First-principles data

We ran DFT-PBE on zinc-blende SiGe(110) surface (15.8 Å film, hydrogen-capped) and found that its calculated band gap is 0.9 eV. In the lab, Si0.5Ge0.5 (alloy, amorphous) shows an optical gap of 1.43 eV (film, hydrogenated a-Si,Ge:H, about 50 at.% Ge, magnetron sputtered, Tauc plot).
We ran DFT (r2SCAN) on a neutral Sc interstitial in ScAlN2 (P3m1) (36-atom cell, from the pure elements) (remark: doubtful: it includes the strain energy of another functional's geometry) and found that its formation energy is 6.2 eV.
When an I dopant on a Se site in a sheet of HfSe2 (under -0.8% of biaxial strain in its plane, 1 in 24) is calculated with DFT-PBE (remark: doubtful), the work function is 4.9 eV.
We ran DFT (r2SCAN) on In2AlAs3(100) surface (I-4m2) (8.4 Å film) and found that its ionization potential is 5.2 eV.
When TaWN2(11-20) surface (P3m1) (7.7 Å film) is calculated with DFT-PBE, the calculated band gap is 0.0 eV.
We ran DFT (r2SCAN) on a Pb dopant on an Al site (site 1 of 3) in Al3GaO6 (Cm) (1 in 9) and found that its calculated widest gap near the Fermi level is 2.183 eV and its calculated gap between filled and empty levels is 0.183 eV. When Al3GaO6 (alloy, R-3c) is measured, the band gap is 7.88 eV (film, XPS energy-loss onset).
We ran DFT (LDA) on the (100) surface of B3N2As (Imm2) (5.7 Å film) and found that its electron affinity is 3.5 eV.
We ran DFT-PBEsol on neutral H at an interstitial site in Ba3P4 (Cc) (28-atom cell) and found that its calculated widest gap near the Fermi level is 0.423 eV and its calculated gap between filled and empty levels is 0.000 eV.
When the neutral C vacancy (site 2 of 2) in 4H-SiC (32-atom cell, Si-rich) is calculated with SCAN (remark: doubtful: it includes the strain energy of another functional's geometry), the formation energy is 4.0 eV.
We ran DFT (r2SCAN) on CoPdGe(100) surface (P4/nmm) (7.1 Å film) and found that its net magnetic moment is 0.4 μB per atom.
When a nanosheet of BiSbTeSe2 is calculated with RPBE (remark: doubtful), the electron affinity is 4.8 eV.
When CuInSn2O6 (R3) is calculated with MACE-MPA-0 (machine-learned potential), the elastic constant C44 is 34.40 GPa, the Poisson's ratio (Hill average) is 0.321, the longitudinal speed of sound in a polycrystal is 5.120 km/s, the transverse speed of sound in a polycrystal is 2.627 km/s and the elastic Debye temperature is 374.6 K.
We ran DFT-PBEsol on a neutral O vacancy (next to 1 Ti and 2 Zr) in HfTiZr2O8 (C222) (36-atom cell, from the pure elements) and found that its formation energy is 6.0 eV.
We ran DFT-PBE on Hf12CoAgBi4 (P-62m) and found that its volume is 22 Å³ per atom.
We ran DFT-PBE on Cd3Zn3TeS2Se3(10-10) surface (P31m) (18.9 Å film) and found that its surface energy is 0.2 J/m².
When the (110) facet of stishovite (SiO2) (P42/mnm) (5.9 Å film) is calculated with DFT-PBE, the ionization potential is 8.1 eV. When SiO2 (amorphous) is measured, the ionisation energy is 9.4 eV.
We ran DFT (r2SCAN) on TaNi3(100) surface (Pmmn) (4.3 Å film) and found that its work function is 4.9 eV.
We ran PBE+D3(BJ) on a Mg dopant on an In site in CuPt-ordered InGaAs2 (R3m) (1 in 7) and found that its calculated gap between filled and empty levels is 0.000 eV.
We ran PBE+D3(BJ) on a nanosheet of Bi5SbTe9 (Cm) (2 layers) and found that its mean distance to the nearest neighbour is 3.068 Å, its height between the outermost atoms is 17.67 Å and its mean spacing of the layers is 10.15 Å.
When Sc2InAlN4(11-20) surface (P3m1) (8.7 Å film) is calculated with HSEsol, the electron affinity is 2.7 eV.
We ran HSEsol on the neutral Sc vacancy (site 3 of 3) in Sc3AlInN5 (Cm) (30-atom cell) (remark: doubtful: the moment doesn't fit the electron count, so bands are partly filled on this k-mesh) and found that its calculated widest gap near the Fermi level is 2.058 eV, its calculated gap between filled and empty levels is 0.000 eV, its net spin moment of the cell is 2.494 μB and its largest spin moment on one atom is 0.381 μB.
We ran rev-vdW-DF2 on a nanosheet of orthorhombic SnSe (Pnma) (1 layer) (remark: doubtful: the k-points may have missed a band edge, or a crossing of bands) and found that its electron affinity is 3.5 eV. As measured, SnSe (orthorhombic (GeS-type, Pnma)) has an electron affinity of 4.03 eV ((100) face, photoemission plus optical absorption).
When Ca2VN3(001) surface (C2/c) (5.7 Å film) is calculated with DFT (r2SCAN), the electron affinity is 2.5 eV.
When CuPt-ordered In2AsSb(11-20) surface (R3m) (4.4 Å film) is calculated with DFT (LDA), the mean distance to the nearest neighbour is 2.613 Å, the distance between the film's outermost nuclei is 3.052 Å and the shortest distance between two atoms is 2.562 Å.